{"formula": "ilmenite potassium metaantimonate", "case": "temperature: 300", "xc": "Boltzmann equation in the hybrid HSE06", "direction-averaged lattice thermal conductivity κ_lat at 300 K from the HSE06 phonon BTE [W m⁻¹ K⁻¹]": 6.44, "lattice thermal conductivity along the least conductive direction at 300 K (BTE, HSE06) [W m⁻¹ K⁻¹]": 2.38, "ratio of largest to smallest principal lattice thermal conductivity at 300 K from the phonon Boltzmann equation at the HSE06 level": 3.56, "HSE06 mean relative line width of the phonon modes at 300 K from the Peierls-Boltzmann equation [%]": 1.68, "wave-like tunneling fraction of κL at 300 K from the Boltzmann transport equation with HSE06 [%]": 3.14}
{"formula": "wurtzite zinc(II) oxide", "sg": "#186", "case": "temperature: 300", "measured": "thermal conductivity = 54 W/(m K) (300 K, handbook value)", "xc": "Boltzmann equation in the hybrid HSE06", "direction-averaged lattice thermal conductivity κ_lat at 300 K from the HSE06 phonon BTE [W m⁻¹ K⁻¹]": 56.81, "lattice thermal conductivity along the least conductive direction at 300 K (BTE, HSE06) [W m⁻¹ K⁻¹]": 55.79, "ratio of largest to smallest principal lattice thermal conductivity at 300 K from the phonon Boltzmann equation at the HSE06 level": 1.05, "HSE06 mean relative line width of the phonon modes at 300 K from the Peierls-Boltzmann equation [%]": 0.90, "wave-like tunneling fraction of κL at 300 K from the Boltzmann transport equation with HSE06 [%]": 0.16}
{"formula": "Be2ZnAs2", "sg": "#113", "case": "temperature: 300", "xc": "Boltzmann equation in the hybrid HSE06", "direction-averaged lattice thermal conductivity κ_lat at 300 K from the HSE06 phonon BTE [W m⁻¹ K⁻¹]": 8.00, "lattice thermal conductivity along the least conductive direction at 300 K (BTE, HSE06) [W m⁻¹ K⁻¹]": 7.84, "ratio of largest to smallest principal lattice thermal conductivity at 300 K from the phonon Boltzmann equation at the HSE06 level": 1.06, "HSE06 mean relative line width of the phonon modes at 300 K from the Peierls-Boltzmann equation [%]": 1.45}
{"formula": "nickel(II) oxide (NiO)", "sg": "#225", "case": "temperature: 300, grain: 20", "measured": "thermal conductivity = 30 W/(m K) (300 K)", "xc": "Boltzmann equation in the hybrid HSE06", "remark": "without scattering by spins", "direction-averaged lattice thermal conductivity κ_lat at 300 K from the HSE06 phonon BTE [W m⁻¹ K⁻¹]": 39.87, "lattice thermal conductivity along the least conductive direction at 300 K (BTE, HSE06) [W m⁻¹ K⁻¹]": 39.87, "ratio of largest to smallest principal lattice thermal conductivity at 300 K from the phonon Boltzmann equation at the HSE06 level": 1.00, "directionally averaged HSE06 κL at 300 K with 20 nm grains [W m⁻¹ K⁻¹]": 10.4}